rhombohedral LiBaB9O15 (R-3c, #167) by revPBE+D3 -> mean atomic volume 12 Å^3/atom; vs experiment: volume = 11.43 Å³/atom (diffraction)
FeI2 (P-3m1) by MS2 -> a-axis lattice constant 3.837 Å, c 6.979 Å; vs experiment: a = 4.04, c = 6.75 Å (CdI2 type)
CdI2-type CoBr2 by PBEsol -> second-order elastic constant C33 8.2 GPa, second-order elastic constant C44 1.6 GPa, second-order elastic constant C66 26.1 GPa
Ni2HfGa (Fm-3m) by r2SCAN0 -> magnetic moment 0.1 μB/atom
YAG (Y3Al5O12) (Ia-3d) by revPBE+D3 -> formation energy -3.3 eV/atom; vs experiment: formation enthalpy = -7177 kJ/mol (298 K, calorimetry)
monoclinic Ga2Se3 by vdW-DF-cx -> formation energy -0.6 eV/atom; vs experiment: Ga2Se3 (phase not stated): formation enthalpy = -406 kJ/mol
chalcopyrite ZnSnAs2 by vdW-DF-cx -> a-axis lattice constant 5.853 Å, c 11.766 Å; vs experiment: a = 5.851, c = 11.703 Å (experimental value quoted from earlier work)
triclinic lanthanum copper manganese sulfide La4Cu6MnS10 (P-1, #2) by optB88-vdW -> a-axis lattice constant 6.591 Å, b 7.335 Å, c 8.852 Å, lattice angle α 83.42 °, unit cell parameter beta 74.40 °, unit cell angle ∠(a, b) 89.82 °
orthorhombic cadmium antimonide CdSb (Pbca, #61) by RPBE -> aggregate shear modulus 16.2 GPa, polycrystalline elastic modulus E 41.8 GPa, isotropic transverse contraction ratio 0.291, second-order elastic constant C11 47.4 GPa, second-order elastic constant C12 25.6 GPa, second-order elastic constant C13 21.1 GPa
claudetite I (As2O3) by r2SCAN+rVV10 -> E_coh 4.23 eV/atom; vs experiment: cohesive energy = 4.1007 eV per atom (claudetite, 0 K)
orthorhombic PdSe2 (Pbca, #61) by HSEsol -> calculated electronic band gap 1.0 eV; vs experiment: band gap = 0.4 eV (thermal gap)
Ni2TiAl (Fm-3m) by BLYP -> a-axis lattice constant 5.964 Å; vs experiment: a = 5.872 Å (Cu2MnAl type)
tetragonal Zr2Co intermetallic (I4/mcm, #140) by PBE0 -> a-axis lattice constant 6.350 Å, c 5.772 Å; vs experiment: a = 6.36, c = 5.514 Å (303 K, powder XRD)
Fe2VSn (Fm-3m) by vdW-DF2 -> a-axis lattice constant 6.157 Å; vs experiment: a = 5.959 Å (diffraction)
rock-salt RbH by LDA -> a-axis lattice constant 5.787 Å; vs experiment: a = 6.052 Å (rock-salt)
Ba2BiFeS5 (Pnma) by PBE+D3 (remark: in its own antiferromagnetic order) -> magnetic moment 0.0 μB/atom
monoclinic thallium copper niobium selenide Tl3CuNb2Se12 (P2_1/c, #14) by r2SCAN -> mean atomic volume 28 Å^3/atom; vs experiment: volume = 26.09 Å³/atom (175 K, diffraction)
Ti2GeC MAX phase (P63/mmc) by r2SCAN+rVV10 -> bulk modulus B0 170 GPa; vs experiment: bulk modulus = 211 GPa (MAX phase)
fluorite-type CoSi2 (Fm-3m, #225) by r2SCAN -> formation energy -0.4 eV/atom; vs experiment: formation enthalpy = -24.6 kcal/mol (298 K)
Ba4Cu3Ge20 (Pm-3n) by B3LYP -> a-axis lattice constant 10.922 Å; vs experiment: a = 10.676 Å (diffraction)
monoclinic zirconium chloride ZrCl4 (P2/c, #13) by r2SCAN+rVV10 -> formation energy -2.2 eV/atom; vs experiment: formation enthalpy = -980.5 kJ/mol, or -2.032 eV/atom (single crystal, 298 K)
B2 LaAg by revTPSS -> mean atomic volume 27 Å^3/atom; vs experiment: volume = 26.58 Å³/atom (diffraction)
cotunnite-type PbBr2 (Pnma, #62) by PBEsol -> formation energy -0.9 eV/atom; vs experiment: formation enthalpy = -277.4 kJ/mol (298 K)
D022 VAl3 (I4/mmm, #139) by PBE+D3 -> mean atomic volume 14 Å^3/atom